formula  space group  case  expt.  theory  remark  static dielectric constant κ
Mg2CdZnO4  P3m1  +2.4% biaxial strain in the (0001) plane, other dimensions held  -  r2SCAN meta-GGA  doubtful  8.4
tetragonal In2GaAl2N5  I-4m2  -  -  DFT (PBEsol)  doubtful  11.5
NaO2I  C2/c  -  -  DFT (PBEsol)  doubtful  8.6
orthorhombic ordered Ge0.25Si0.75O2  Cmmm  at the lattice parameters of SnSi3O8  -  DFT (PBEsol)  -  16.0
NaSrGeNbO6  F-43m  -  -  DFT (PBEsol)  -  32.8
rhombohedral Ba2LaSbO6  R-3  -1.5% biaxial (0001) strain at constant perpendicular cell length  unstrained Ba2LaSbO6 (R-3): static permittivity = 15.8 (polycrystal, resonant modes of a filled microwave cavity)  DFT (PBEsol)  -  21.6
H-type La2Si2O7  P-1  +1.5% uniaxial strain along [010]  -  DFT (PBEsol)  -  15.4
triclinic C16H22Se8  P-1  -  -  r²SCAN+D3(BJ)  doubtful  4.6
cubic HfSiO4  F-43m  [110] axis strained uniaxially by +2.4%  unstrained HfSiO4 (I41/amd): static permittivity = 9.71 (powder, LCR meter at 1 MHz)  DFT (PBEsol)  -  3.9
orthorhombic ordered AlP0.5As0.5  Pmn21  -  -  DFT (PBEsol)  -  11.1
monoclinic SnSi2O6  C2  -  -  DFT (PBEsol)  -  5.8
tetragonal ordered Ba0.8Sr0.2O  I4/m  -  -  DFT (PBEsol)  -  89.5
rhombohedral InF3  R-3c  -  -  DFT (PBEsol)  -  6.3
Cs2GeF6  Fm-3m  -  -  r2SCAN meta-GGA  -  5.0
trigonal UBi2O6  P-3m1  +1% equibiaxial strain in (0001)  -  r2SCAN meta-GGA  -  47.3
hexagonal LiIBr2  P63/mmc  -  -  DFT (PBEsol)  doubtful  12.0